Calculated properties

| Formula | Space group | Theory | Average volume per atom [A^3/atom] | experiment |
|---|---|---|---|---|
| NbZr2HfN4 | R-3m | r2SCAN | 11.6 | - |
| CeYbSe3 | Cmcm | PBEsol | 25.2 | volume 25.98 Å³/atom (diffraction) |
| Al15Ag2NiTi3 | Cm | MACE-MPA-0 (machine-learned potential) | 16.2 | - |
| In2Rh4VNb3 | Amm2 | PBEsol | 16.1 | - |
| SnSc3Zr3Mg | Pm | LDA | 21.2 | - |
| RbLi2BiCl6 | R-3 | r2SCAN | 30.2 | - |
| Fe2Pr2O3Se2 | I4/mmm | SevenNet-0 (machine-learned potential) | 17.8 | - |
| AuAg3Pt4W4 | I4mm | PET-MAD-S 1.6 (machine-learned potential) | 16.1 | - |
| Al6NiCu3 | Amm2 | HISS | 13.6 | - |
| CoPdSb4 | P21/c | r2SCAN | 21.6 | - |
| BaMg2AgGa | I4mm | PBEsol | 25.4 | - |
| V2Y2O7 | C2/m | MACE-MPA-0+D3(BJ) (machine-learned potential) | 14.7 | - |